DFT results

Q: What does optB86b-vdW give for W5Rh in P4/mmm, No. 123 (remark: doubtful: it includes the strain energy of another functional's geometry)?
A: The E_form is 0.14 eV/atom.

Q: What does r²SCAN give for Nb3WMo3 in Fmm2, No. 42?
A: The V/N is 16.6 Å³/atom.

Task: estimate the HSE06 result for Zr2PdAu3 in P4mm, No. 99 (remark: doubtful: it includes the strain energy of another functional's geometry).
Answer: E_form -0.76 eV/atom

Q: What does PBEsol give for MoSi3C4 in Fmm2, No. 42 (Aem2 atomic arrangement)?
A: The V/N is 11.1 Å³/atom.

Task: estimate the r²SCAN result for CoPd2IrGe8 in C2, No. 5 (6 GPa).
Answer: unit cell dimension a 5.807 Å, lattice parameter b 11.22 Å, cell length c 5.745 Å, density 9.270 g/cc, average nearest-neighbor distance ⟨dNN⟩ 2.479 Å and shortest center-to-vertex distance in the Ir coordination polyhedron 2.543 Å

Task: estimate the mTASK result for ordered InO3Br0.5Cl0.5 in R3m, No. 160.
Answer: conduction-band effective mass 0.80 m0

Q: What does HSE06 give for Ag2HgSiS3Te in Cm, No. 8 ((010) in-plane biaxial strain of -1%)?
A: The theoretical Eg^dir is 1.434 eV, the elastic strain energy is 1.475 meV atom⁻¹ and the half-trace of the in-plane stress tensor (compression negative) is -0.892 GPa.

Task: estimate the r²SCAN result for SbTeSe3 in P21/m, No. 11.
Answer: electronic density of states near the Fermi level (within about 0.2 eV) 0.401 states/eV per atom

Q: What does PBEsol give for B5PAs3Sb in R3m, No. 160 ((0001) in-plane biaxial strain of -0.5%)?
A: The V/N is 13.9 Å³/atom.

Q: What does OFR2 give for ruthenium (+0.75% [11-20] uniaxial strain)?
A: The V/N is 13.4 Å³/atom.
When unstrained Ru (P63/mmc) is measured, the volume is 13.57 Å³/atom (diffraction).

Task: estimate the MS1 result for Ba5Sb2OSe in P4/mmm, No. 123.
Answer: E_form -1.72 eV/atom

Task: estimate the r²SCAN result for antifluorite rubidium oxide (1 GPa).
Answer: V/N 24.8 Å³/atom
Experiment gives Rb2O (Fm-3m) at ambient pressure a volume of 25.52 Å³/atom (diffraction).